Computed values

| Formula | Symmetry | System | Theory | Remark | Result | measured |
|---|---|---|---|---|---|---|
| Pt3Ti3Ge2Si | I-4m2 | - | r2SCAN | without LO-TO splitting | highest phonon wavenumber at q = 0 (without LO–TO splitting) 337 cm⁻¹ | - |
| RbCl | R3m | - | DD-RSH-CAM | - | computed minimum direct band gap 8.509 eV | RbCl (rocksalt, Fm-3m): band gap = 8.2 eV (80 K, direct, Γ15(3/2)-Γ1 interband threshold, optical absorption) |
| GaInCu2S4 | I-4 | - | PBEsol | without LO-TO splitting | highest phonon wavenumber at q = 0 (without LO–TO splitting) 339 cm⁻¹ | - |
| Au6As2O6SeS | R3 | - | r2SCAN | doubtful | electron effective mass m* 0.66 mₑ | - |
| SrRbCsSe2O8 | R3m | - | SevenNet-l3i5 (machine-learned potential) | - | V/N 18.2 A^3/atom | - |
| Cd5STe4 | I-4 | - | r2SCAN | - | V/N 33.0 A^3/atom | - |
| Al4CO4 | Cmc21 | - | HSE06 | - | V/N 12.4 A^3/atom | volume = 12.46 Å³/atom (diffraction) |
| Ag2Au3 | C2/m | +2.4% biaxial strain parallel to (001) | r2SCAN | - | computed E_g 0.00 eV | - |
| InBNAs | Amm2 | - | r2SCAN+D3(BJ) | - | crystal density 4.611 g/cm3; average distance from each atom to its closest neighbor 1.725 Å; length of lattice vector a 3.476 Å; b-axis lattice constant 4.226 Å; cell parameter along the c axis 10.52 Å; ⟨d⟩ from the In site to its 2 NNs 2.101 Å | - |
| Si3Ni2 | I4/mmm | - | LDA | doubtful: it includes the strain energy of another functional's geometry | ΔE_f -0.24 eV per atom | - |
| PtRhNb6 | Pm-3 | - | PBEsol | - | isotropic aggregate V_P 5.678 km/s; polycrystalline transverse sound velocity 2.907 km/s; Debye temperature from elastic constants 379.0 K | - |
| SnCsH2Br | Cm | - | HISS | - | polycrystalline transverse sound velocity 1.027 km/s; Debye temperature from elastic constants 110.3 K | - |
| ZnBeTe2 | Pmc21 | - | PET-OMat-S+D3(BJ) (machine-learned potential) | - | V/N 24.8 A^3/atom | - |
| Ni2PdGe4 | R-3m | +4.5% (0001) biaxial strain, out-of-plane dimension fixed | r2SCAN+rVV10 | - | DOS near E_F (about ±0.2 eV) 0.354 states/eV per atom; total energy per atom referenced to zero strain 54.85 meV per atom; mean in-plane normal stress in the tension-positive convention 11.56 GPa | - |
| Ru4NbTi3 | Pmmm | - | PBEsol | without LO-TO splitting | highest phonon wavenumber at q = 0 (without LO–TO splitting) 283 cm⁻¹ | - |
| ZnPtSr | P-6m2 | - | vdW-DF-C09 | without LO-TO splitting | highest phonon wavenumber at q = 0 (without LO–TO splitting) 202 cm⁻¹ | - |
| CaAu2Al | R-3m | - | PBEsol | - | mean ρ_0 × λ over crystal directions 10.26 10⁻¹⁶ Ω m²; basal-plane ρλ 8.662 10⁻¹⁶ Ω m²; ρλ along the c-axis 16.25 10⁻¹⁶ Ω m²; Poisson's ratio (Hill) 0.299; isotropic aggregate V_P 3.304 km/s; polycrystalline transverse sound velocity 1.770 km/s | - |
| Zr3C2 | C2/m | - | PBEsol | - | ρ(300 K) 21.1 uOhm cm | - |
| Hg5S2Se3 | R3m | - | PET-OMat-S+D3(BJ) (machine-learned potential) | - | ΔE_f -0.16 eV per atom | - |
| AlAsO4 | I-4 | - | r2SCAN | - | stiffness matrix element C33 51.62 GPa; stiffness matrix element C44 15.14 GPa; Poisson's ratio (Hill) 0.178; isotropic aggregate V_P 4.088 km/s; polycrystalline transverse sound velocity 2.559 km/s; Debye temperature from elastic constants 330.5 K | - |
| TaMoC2 | P63/mmc | - | HSE06 | doubtful: it includes the strain energy of another functional's geometry | ΔE_f -0.22 eV per atom | - |
| LaPt2Al | R-3m | - | BLYP+SOC | - | DOS near E_F (about ±0.2 eV) 0.530 states/eV per atom; ⟨v_F⟩ 4.838 10⁵ m/s | - |
| CaLu2Au3 | P4/mmm | - | r2SCAN | - | crystal density 12.21 g/cm3; average distance from each atom to its closest neighbor 3.013 Å; length of lattice vector a 3.542 Å; cell parameter along the c axis 10.63 Å; ⟨d⟩ from the Lu site to its 8 NNs 3.002 Å | - |
| In3ZnBa | I4mm | - | PBEsol | - | lowest zone-center optical phonon frequency (negative if imaginary) 51.25 cm⁻¹ | - |